BaNb7O9 in #123, silver replacing niobium (AgNb) (site 3 of 3), 7.14% Ag | DFT-r2SCAN | length of lattice vector a 4.193 Å | length of lattice vector c 12.58 Å | doped-site bond distance d_avg, averaged over the 4 nearest neighbours 2.323 Å | volume change per atom 0.686 %
TaOBr2I in #12 | r2SCAN+D3(BJ) | length of lattice vector a 13.73 Å | lattice constant b 3.837 Å | length of lattice vector c 11.84 Å | theoretical density 5.775 g/cm^3 | nearest-neighbor distance averaged over all atoms 2.325 Å | interaxial angle β in the conventional cell 116.8 deg
ZnAl2Se4 in I41/amd, Ga substituting for Al, 1 in 8 | DFT-r2SCAN | length of lattice vector a 7.503 Å | length of lattice vector c 10.60 Å | doped-site bond distance d_avg, averaged over the 6 nearest neighbours 2.585 Å | volume change per atom 0.389 %
beta-Ba2TiO4, hydrogen replacing oxygen (HO) (site 1 of 4), 1 in 16 | DFT-HSE06 | length of lattice vector a 6.180 Å | lattice constant b 7.690 Å | length of lattice vector c 11.82 Å | mean nearest-neighbor distance dNN of the dopant site 1.917 Å | volume change per atom 0.420 %
Zn6S5Se in #21, gallium replacing zinc (GaZn) (next to 4 S), 1 in 12 | DFT-r2SCAN | length of lattice vector a 5.475 Å | lattice constant b 16.38 Å | length of lattice vector c 5.477 Å | doped-site bond distance d_avg, averaged over the 4 nearest neighbours 2.450 Å | volume change per atom 1.964 %
SnPt2S4Se2 in #156, antimony replacing tin (SbSn), 1 in 4 | r2SCAN+D3(BJ) | length of lattice vector a 3.640 Å | length of lattice vector c 16.48 Å | doped-site bond distance d_avg, averaged over the 6 nearest neighbours 2.664 Å | volume change per atom 0.432 %
Hf2MnB2 in #127, copper replacing manganese (CuMn), 1 in 6 | DFT-r2SCAN | length of lattice vector a 6.069 Å | length of lattice vector c 3.358 Å | doped-site bond distance d_avg, averaged over the 12 nearest neighbours 2.715 Å | volume change per atom 0.571 %
Sr2Mg4SnGe3 in #21, barium replacing strontium (BaSr), 1 in 6 | DFT-r2SCAN | length of lattice vector a 6.532 Å | lattice constant b 6.558 Å | length of lattice vector c 11.50 Å | doped-site bond distance d_avg, averaged over the 16 nearest neighbours 3.620 Å | volume change per atom 0.899 %
Mg3YNi8 in #160, calcium replacing magnesium (CaMg) (next to 4 Mg and 12 Ni), 1 in 12 | DFT-r2SCAN | length of lattice vector a 4.851 Å | length of lattice vector c 23.87 Å | doped-site bond distance d_avg, averaged over the 16 nearest neighbours 2.906 Å | volume change per atom 1.030 %
Co2HfSi2 in I4/mmm, Fe substituting for Co, 1 in 10 | DFT-r2SCAN | length of lattice vector a 3.712 Å | length of lattice vector c 9.504 Å | doped-site bond distance d_avg, averaged over the 4 nearest neighbours 2.208 Å | volume change per atom 0.215 %
Ti2CuH2 in I4/mmm, Ni substituting for Cu, 1 in 5 | DFT-r2SCAN (remark: doubtful) | length of lattice vector a 3.010 Å | length of lattice vector c 10.93 Å
K2HgCl4 in #12 | DFT-HSE06 | length of lattice vector a 14.49 Å | lattice constant b 4.259 Å | length of lattice vector c 7.975 Å | theoretical density 3.301 g/cm^3 | nearest-neighbor distance averaged over all atoms 2.769 Å | interaxial angle β in the conventional cell 120.7 deg
Hf2Ge in #140, bismuth replacing hafnium (BiHf), 1 in 16 | DFT-r2SCAN | length of lattice vector a 6.626 Å | length of lattice vector c 5.299 Å | doped-site bond distance d_avg, averaged over the 15 nearest neighbours 3.270 Å | volume change per atom 1.490 %
SrCaSi in #216 | DFT-r2SCAN | length of lattice vector a 7.407 Å
ZnWO4 in P2/c, Ca substituting for Zn, 1 in 4 | DFT-HSE06 | length of lattice vector a 4.801 Å | lattice constant b 5.822 Å | length of lattice vector c 4.961 Å | doped-site bond distance d_avg, averaged over the 6 nearest neighbours 2.275 Å | volume change per atom 4.630 %
CoNiZn2 in #225, lithium replacing nickel (LiNi), 1 in 8 | DFT-r2SCAN | length of lattice vector a 5.695 Å | doped-site bond distance d_avg, averaged over the 8 nearest neighbours 2.478 Å | volume change per atom 0.381 %
AuCu in #166 | DFT-r2SCAN | length of lattice vector a 2.842 Å | length of lattice vector c 12.71 Å
CdHg5S2Te4 in #156, phosphorus replacing tellurium (PTe) (site 3 of 4), 1 in 12 | DFT-r2SCAN | length of lattice vector a 4.458 Å | length of lattice vector c 21.95 Å | doped-site bond distance d_avg, averaged over the 4 nearest neighbours 2.474 Å | volume change per atom -2.361 %
In7P2Sb5 in P1 | DFT-r2SCAN | length of lattice vector a 4.505 Å | lattice constant b 7.799 Å | length of lattice vector c 13.48 Å
YbPt3 in Pm-3m | DFT-r2SCAN (remark: doubtful) | length of lattice vector a 4.070 Å | nearest-neighbor distance averaged over all atoms 2.878 Å | shortest interatomic distance 2.878 Å [experiment: a = 4.032 Å (diffraction)]
Hf4AlP in #124 | DFT-r2SCAN | length of lattice vector a 6.543 Å | length of lattice vector c 5.279 Å
Ba2Mg4InGa3 in #115, zinc replacing indium (ZnIn), 1 in 4 | DFT-r2SCAN | length of lattice vector a 4.801 Å | length of lattice vector c 11.62 Å | doped-site bond distance d_avg, averaged over the 4 nearest neighbours 2.758 Å | volume change per atom -0.640 %
CuHgF5 in #12, cadmium replacing mercury (CdHg), 1 in 4 | DFT-r2SCAN | length of lattice vector a 7.533 Å | lattice constant b 8.017 Å | length of lattice vector c 3.784 Å | doped-site bond distance d_avg, averaged over the 6 nearest neighbours 2.226 Å | volume change per atom -1.144 %
La5CuBi3 in #193, hafnium replacing lanthanum (HfLa) (8-fold site), 1 in 20 | DFT-PBEsol | length of lattice vector a 9.656 Å | length of lattice vector c 6.572 Å | doped-site bond distance d_avg, averaged over the 8 nearest neighbours 3.292 Å | volume change per atom -1.499 %